w-BN, -2% biaxial strain in the (11-20) plane
functional: PBEsol
lowest optical phonon at the zone centre (negative if imaginary): 468.1 cm⁻¹
mean electronic relative permittivity: 4.609
experimental value: unstrained BN (cubic): electronic permittivity 4.5 (polycrystal, 298 K, hot-pressed compact of crystallites, infrared reflectivity oscillator analysis)

hexagonal Cr2SbTe [P-6m2], -2.4% biaxial strain in the (0001) plane
functional: HSE06
largest spin moment on one atom: 3.741 μB

rhombohedral ordered Ge0.2Si0.8 [R3m], +1% biaxial strain in the (10-10) plane
functional: mBJ
electron effective mass: 0.30 m_e

orthorhombic ordered Cd0.75Zn0.25S [Cmmm]
functional: BLYP
remark: doubtful: it includes the strain energy of another functional's geometry
formation energy: -0.50 eV/atom

trigonal Sc5BN6 [P3m1]
functional: LDA
electron effective mass: 0.39 m_e

hexagonal YAlO3
functional: TPSS
formation energy: -3.34 eV/atom
experimental value: YAlO3 (perovskite, Pnma): formation enthalpy -1813.4 kJ/mol (298 K)

PtSe2, free-standing 2D crystal, on the lattice of ZrSe2
functional: HSEsol
electron affinity: 4.36 eV

BNbO4 [Cmmm], on the lattice of BVO4
functional: rev-vdW-DF2
lowest optical phonon at the zone centre (negative if imaginary): -528.9 cm⁻¹

monoclinic GaAlO3 [P2_1], -0.75% uniaxial strain along [100]
functional: PBEsol
energy relative to the unstrained cell: 0.264 meV/atom
uniaxial stress, positive in tension: -0.626 GPa

tetragonal KTiO3 [P4mm]
functional: PBEsol
volume: 14.7 Å³/atom

tetragonal MgLa2O4 [I4/mmm], +1.6% biaxial strain in the (001) plane
functional: PBE
electron effective mass: 0.66 m_e

arsenopyrite (FeAsS)
functional: r²SCAN+rVV10
volume: 14.1 Å³/atom
experimental value: volume 14.62 Å³/atom (diffraction)